Computed values

crystal & space group & case & functional & remark & result & experimental value \\
\hline
TiCoCuAl & P4mm & biaxial ε$_∥$ = -0.8%, (001) plane & GGA-PBEsol & - & lattice constant a 2.787 Å; lattice constant c 6.495 Å; density 6.496 g/cm³; mean distance to the nearest neighbour 2.493 Å; shortest distance from Co to its first shell of neighbours 2.465 Å; longest distance from Co to its first shell of neighbours 2.510 Å & - \\
ordered Sn$_{0.5}$Ge$_{0.5}$O$_2$ & Cmmm & - & GGA-PBEsol & - & lowest optical phonon at the zone centre (negative if imaginary) 116.1 cm⁻¹ & - \\
ordered W$_{0.5}$Mo$_{0.5}$O$_3$ & P4/nmm & at 2.5 GPa & PET-MAD-S 1.6 (machine-learned potential) & - & volume 13.8 Å³ per atom & - \\
SbPbPO$_6$ & P312 & - & GGA-PBE & - & theoretical smallest direct gap 2.862 eV & - \\
Sr2HfSnO6 & P4/m & +2% biaxial strain in the (001) plane, other dimensions held & GGA-PBEsol & - & energy relative to the unstrained cell 10.94 meV/atom; mean in-plane stress, positive in tension 6.507 GPa & - \\
IrO2 & Pa-3 & - & revPBE & - & bulk modulus 291 GPa & - \\
CuO$_4$I & I-42m & in the AgO$_4$I lattice & PBE+D3(BJ) & doubtful & density of states within about 0.2 eV of the Fermi level 0.224 states/eV per atom & - \\
Ca3CoVO6 & C2/c & - & r²SCAN & - & net moment 0.36 μB per atom & - \\
Sb$_2$SiO$_5$ & Cmc2$_1$ & - & PBE0@PBE & - & theoretical smallest direct gap 4.679 eV & - \\
InScO$_3$ & C2/m & biaxial ε$_∥$ = +1%, (010) plane & GGA-PBE & - & longest distance from Sc to its first shell of neighbours 2.299 Å; strain normal to the (010) plane -0.640 % & - \\
Pb$_2$SnTiO$_6$ & Amm2 & - & PBE0 & - & theoretical band gap 3.63 eV & - \\
Ga3As2Sb & P3m1 & - & GGA-PBE & - & bulk modulus 54 GPa & - \\
wurtzite MgS & P63mc & - & PET-OMat-S (machine-learned potential) & - & volume 23.1 Å³ per atom & MgS (Fm-3m): volume 17.61 Å³/atom (diffraction) \\
CaAl$_2$ZrO$_6$ & P4/mmm & - & PBE0@PBE & - & theoretical band gap 4.37 eV & - \\
Cd$_3$Ta & I4/mmm & at 8 GPa & PET-MAD-S 1.6 (machine-learned potential) & - & volume 18.3 Å³ per atom & - \\
alpha-FeSO4 & Cmcm & +2.4% uniaxial strain along [100] & GGA-PBE & - & largest spin moment on one atom 3.344 μB; energy relative to the unstrained cell 1.891 meV/atom & unstrained FeSO4 (orthorhombic, Cmcm): ordered moment 4.1 μB (for Fe, 4.2 K) \\
SnGe$_2$N$_4$ & Imma & biaxial ε$_∥$ = +2%, (001) plane & r²SCAN+rVV10 & - & volume 11.2 Å³ per atom & - \\
NiAgCu$_2$ & I-4m2 & uniaxial strain ε = -1.2% along [110] & r²SCAN & - & mean transverse strain 0.425 % & - \\
CaNi2P2 & I4/mmm & +3.6% uniaxial strain along [001] & GGA-PBEsol & - & density of states within about 0.2 eV of the Fermi level 0.470 states/eV per atom; energy relative to the unstrained cell 9.905 meV/atom; uniaxial stress, positive in tension 5.921 GPa & - \\
Rb2ZnCoCl6 & P-3m1 & - & SevenNet-l3i5 (machine-learned potential) & without LO-TO splitting & top optical phonon 259 cm⁻¹ & - \\
TiMoS$_2$Se$_2$ & P3m1 & - & GFN1-xTB (tight binding) & doubtful: it relaxed to a cell whose proportions differ from the given one's by over 8% & volume 18.6 Å³ per atom & - \\
elemental iron (Fe) & I4/mmm & biaxial ε$_∥$ = -3.6%, (110) plane & AM05 & - & volume 9.7 Å³ per atom & unstrained Fe (Im-3m): volume 11.64 Å³/atom (10 K, diffraction) \\
In2GaAl3N6 & P31m & +2.4% uniaxial strain along [0001] & RPBE & - & hole mass (harmonic mean over directions) 0.451 m_e & - \\
TiTaSi$_2$ & Immm & - & GGA-PBE & - & longest distance from Si to its first shell of neighbours 2.976 Å & - \\
CaF2-type cobalt disilicide & - & at 6 GPa & GFN1-xTB (tight binding) & - & volume 13.3 Å³ per atom & CoSi2 (Fm-3m) at ambient pressure: volume 12.87 Å³/atom (diffraction) \\
ordered ZnS$_{0.5}$Se$_{0.5}$ & P-4m2 & biaxial ε$_∥$ = +3%, (001) plane & LAK & - & volume 22.5 Å³ per atom & - \\
MoPt$_2$Si$_3$ & Pmc2$_1$ & uniaxial strain ε = +3% along [100] & r²SCAN & - & density of states within about 0.4 eV of the Fermi level 0.191 states/eV per atom; energy relative to the unstrained cell 9.903 meV/atom; uniaxial stress, positive in tension 7.110 GPa & - \\
SrC$_2$N$_2$Te$_2$ & C2/c & - & optB88-vdW & - & mean electron mass 1.05 electron masses & - \\
ordered Mg$_{0.5}$Zn$_{0.5}$Se & P3m1 & - & SevenNet-0 (machine-learned potential) & - & lowest optical phonon at the zone centre (negative if imaginary) 41.63 cm⁻¹ & - \\
ordered Sn$_{0.5}$Ge$_{0.5}$S & Cmc2$_1$ & - & LDA & - & volume 21.6 Å³ per atom & - \\
Ti$_2$TaRu$_3$ & P4/mmm & - & rSCAN & - & density of states within about 0.2 eV of the Fermi level 0.461 states/eV per atom & - \\
ordered ReS₁.₅Se₀.₅ & P3m1 & - & GGA-PBEsol & - & density of states within about 0.2 eV of the Fermi level 0.738 states/eV per atom & - \\